Computed values

Task: estimate the vdW-DF2 result for Co3PdPt2 in Amm2 (no spin).
Answer: theoretical band gap 0.00 eV

Q: What does SCAN+rVV10 give for SiO2 in I4_1/amd (anatase polymorph as input)?
A: The theoretical band gap is 7.18 eV.
In the lab, SiO2 (phase not stated) shows a band gap of 9.0 eV (300 K).

Q: What does GGA-PBEsol give for AlAgF6 in R-3 (-3% uniaxial strain along [0001])?
A: The theoretical band gap is 0.00 eV.

Task: estimate the HSE06+D3 result for Mg2CdBr6 in C2/m.
Answer: theoretical band gap 4.64 eV

Task: estimate the LDA result for VCu2SeS3 in Cm.
Answer: theoretical band gap 0.00 eV

Q: What does GW (G0W0 from r2SCAN) give for Ba4AsTe2I in I4/mmm?
A: The theoretical band gap is 1.65 eV.

Q: What does HSE give for Ge2Si7C in Imm2?
A: The theoretical band gap is 0.50 eV.

Q: What does PBEsol+SOC give for Ge2CdBi2 in I4/mmm (same cell size and shape as Sn2CdBi2)?
A: The theoretical band gap is 0.00 eV.

Q: What does HSE give for B2 AlIr in Pm-3m?
A: The theoretical band gap is 0.00 eV.

Q: What does GGA-PBEsol give for Ni3Ag3Sn2 in P4mm?
A: The theoretical band gap is 0.00 eV.

Task: estimate the HSE result for InGaB2As4 in P1 (+1.5% biaxial strain in the (001) plane).
Answer: theoretical band gap 0.77 eV

Q: What does HSE give for Ga2Al2InN3As2 in Cm?
A: The theoretical band gap is 0.00 eV.

Q: What does HSE give for Ruddlesden-Popper Ti2Ca3O7 (at 10 GPa)?
A: The theoretical band gap is 4.15 eV.
Experimentally, Ti2Ca3O7 (Cmc21) at ambient pressure has a band gap of 3.94 eV (single crystal, 300 K, optical absorption).

Q: What does GGA-PBEsol give for In2Zr3S6 in C2/m ((010) in-plane biaxial strain of -0.75%)?
A: The theoretical band gap is 0.00 eV.

Q: What does MVS give for Sc2Sn2Te5 in P-3m1?
A: The theoretical band gap is 0.20 eV.

Task: estimate the optPBE-vdW result for CrV2N in P6_3/mmc.
Answer: theoretical band gap 0.00 eV

Q: What does HISS give for InAu2PdCo in P3m1 (+2% [0001] uniaxial strain)?
A: The theoretical band gap is 0.00 eV.

Task: estimate the r2SCAN0 result for C12H12N2Te2 in P-1 (at 1 GPa).
Answer: theoretical band gap 2.87 eV

Task: estimate the r2SCANh result for RbLiHfF6 in P312.
Answer: theoretical band gap 9.29 eV

Task: estimate the r²SCAN result for Fe14MnSi in Cmmm (+2.25% [100] uniaxial strain).
Answer: theoretical band gap 0.00 eV

Task: estimate the LDA result for rutile-type ZrO2.
Answer: theoretical band gap 3.54 eV
When ZrO2 (phase not stated) is measured, the band gap is 5.6 eV.

Q: What does LDA give for MgLiCuSiSTe3 in P1?
A: The theoretical band gap is 1.16 eV.

Q: What does PBEsol+D3 give for C4H16B5NO11 in P1?
A: The theoretical band gap is 5.75 eV.

Q: What does HSE give for Ga2SiO5 in Pnma (at 9 GPa)?
A: The theoretical band gap is 5.83 eV.